Calculated properties

CdCl2-type iron dichloride by PBE+D3 (remark: D3 may have made this false; in its own antiferromagnetic order) => total magnetic moment per atom 0.00 μ_B/atom [lab value: saturation moment per atom = 1.467 μB (single crystal, in a saturating field, 4.2 K, saturation magnetisation above the metamagnetic transition)]
O'3-sodium nickel dioxide by r2SCAN+U (remark: in its own antiferromagnetic order) => total magnetic moment per atom 0.00 μ_B/atom
tetragonal Mn2B (space group I4/mcm) by RPBE (remark: in its own antiferromagnetic order) => total magnetic moment per atom 0.00 μ_B/atom
C15 ScNi$_{2}$ by revTPSS => total magnetic moment per atom 0.00 μ_B/atom
lacunar spinel GaV$_{4}$Se$_{8}$ (space group F-43m, #216) by r2SCAN+rVV10 => total magnetic moment per atom 0.38 μ_B/atom [lab value: GaV4Se8 (rhombohedral lacunar spinel, R3m): saturation moment per atom = 0.06462 μB (single crystal, in a saturating field, SQUID magnetometry)]
D03 Fe$_{3}$Ga by r2SCAN+rVV10 => total magnetic moment per atom 1.90 μ_B/atom
TmPt$_{3}$ (space group Pm-3m, #221) by AM05 (remark: 4f moments left out) => total magnetic moment per atom 0.00 μ_B/atom
L12 FePt3 (space group Pm-3m) by RPBE (remark: in its own antiferromagnetic order) => total magnetic moment per atom 0.00 μ_B/atom [lab value: Fe0.25Pt0.75 (alloy, Fm-3m): saturation moment per atom = 0.94 μB (4.2 K, magnetization)]